First-principles data

## monoclinic Ge1 Mg1 O3 (P21/m)
DD-RSH-CAM results
computed Eg (direct): 7.119 eV
experiment: Ge1 Mg1 O3 (Pbca): optical gap = 5.68 eV (polycrystal, 295 K, diffuse reflectance)

## SrN3F (P21/m)
PBEsol results
average volume per atom: 14.3 Å^3/atom

## orthorhombic Mn-Co-Ru-Sn compound Mn2CoRu3Sn2 (Fmmm)
AM05 results
remark: doubtful: it includes the strain energy of another functional's geometry
formation enthalpy: 0.00 eV/atom

## Cu3Au-type Pt3In, +2.25% [111] uniaxial strain
PET-OMAD-S (machine-learned potential) results
remark: without LO-TO splitting
highest phonon wavenumber at q = 0 (without LO–TO splitting): 184 cm^-1

## tetragonal Ca-Rh-Ga compound CaRhGa3 (I4mm)
optB88-vdW results
computed electronic band gap: 0.00 eV

## orthorhombic GeS (Pnma), +0.8% uniaxial strain along [001]
LDA results
remark: doubtful: it relaxed to a cell whose proportions differ from the given one's by over 8%
energy difference ΔE with respect to the unstrained lattice: 0.121 meV per atom
uniaxial stress (+ tensile, − compressive): 0.273 GPa

## trigonal Cr-W-Rh compound Cr2WRh9 (P-3m1)
HISS results
remark: doubtful: the cell isn't fully relaxed
computed electronic band gap: 0.00 eV

## Ag4SiGeS6 (Cm)
HSE06 results
computed Eg (direct): 1.230 eV

## TaMoIr2 (Cmmm)
HSE06 results
computed electronic band gap: 0.00 eV

## trigonal lithium lutetium scandium telluride (Li3LuSc2Te6) (P-31m)
PBEsol results
bulk modulus: 38 GPa

## monoclinic ordered K1.5Rb0.5AgBi (Pm)
r²SCAN+D3(BJ)-ATM results
average volume per atom: 35.8 Å^3/atom

## rhombohedral Sc-Mo-Al compound Sc2MoAl3 (R-3m)
r²SCAN-L results
formation enthalpy: -0.46 eV/atom

## monoclinic Br2 Cs1 F1 Sn1 (P21/m), P = 3 GPa
HSE06 results
computed Eg (direct): 3.661 eV

## Re3FeB4 (Pm)
PBEsol results
formation enthalpy: -0.24 eV/atom

## NbCo4Al (F-43m), +1.5% uniaxial strain along [001], other dimensions held
LAK results
computed electronic band gap: 0.00 eV

## tetragonal Au5 Ge1 Sb1 (P4/mmm)
PBEsol results
formation enthalpy: 0.03 eV/atom